Computed values

crystal; symmetry; case; functional; remark; calculated energy band gap [eV]; measured
monoclinic Li4InVO6; Cm; -0.5% isotropic strain within the (001) plane; GW (G0W0@PBE); -; 5.07; -
trigonal Ti4Al2CN; P-3m1; -1.5% biaxial strain in (0001), no Poisson relaxation; DFT-PBEsol; -; 0.00; -
tetragonal LiMnBi2; P4/nmm; -; DFT-r2SCAN; not the ground state; 0.00; -
cubic LiBiHfTiO6; F-43m; -; DFT (LDA); -; 1.23; -
SiCO4; P21; +1.6% biaxial strain in the (010) plane; PBE0@PBE; -; 9.26; -
rhombohedral ZnGeN2; R-3m; -; PBE0@PBE; -; 2.35; ZnGeN2 (Pna21): band gap = 3.2 eV
spinel ZnMn2O4; -; -; DFT-PBEsol; "not the ground state; doubtful: the gap is so narrow that the bands may be crossed or inverted"; 0.04; band gap = 1.7 eV (spinel, p-type)
trigonal Mo3ReS5Se3; P3m1; +2.4% strain applied along the [11-20] axis; rev-vdW-DF2; -; 0.00; -
trigonal CdHgSeTe; P3m1; uniaxial [0001] strain of -1.5%, laterally clamped; DFT-HSE06; -; 0.31; -
orthorhombic HfNiSi2; Pmma; at a pressure of 12 GPa; optB88-vdW; -; 0.00; -
tetragonal MoWO5; I4mm; at a pressure of 3 GPa; HSEsol; -; 0.00; -
zinc-blende GaP; F-43m; -; PBEsol0; -; 2.86; band gap = 2.25 eV (zincblende, 300 K)
orthorhombic Mg3ZnF8; Cmmm; -; DFT-HSE06; -; 8.08; -
Cr6PSb5; R32; on the lattice of Cr6PAs5; DFT-PBE; -; 0.00; -
NbWTe4; P-6m2; +2% uniaxial strain along [1-100], other dimensions held; DFT (LDA); -; 0.00; -
monoclinic ScGaAl2N4; Pm; -; mBJ; -; 4.23; -
Cu2ClBr; P3m1; -; GFN1-xTB (tight binding); -; 1.95; -
HfNb3WC5; R3m; +1% biaxial strain in the (0001) plane, other dimensions held; DFT-PBEsol; -; 0.00; -
GaSc3N4; I4/mmm; -; DFT-PBE; -; 0.58; -
rhombohedral AlBN2; R3m; +0.5% isotropic strain within the (0001) plane; PBE0@PBE; -; 5.12; -
HfNbN2; P3m1; on the lattice of TiNbN2; DFT-PBE; -; 0.00; -
In3GaP4; P-43m; -; RPBE; -; 1.00; In0.75Ga0.25P (P63mc): band gap = 1.6 eV (nanostructure, 10 K, photoluminescence assigned to band-to-band emission)
Si-III; -; -; rSCAN; -; 0.00; band gap = 0.03 eV (far-infrared transmission)
tetragonal Na2La2SbCl5; I4/mmm; at a pressure of 6 GPa; PBE+D3; -; 0.00; -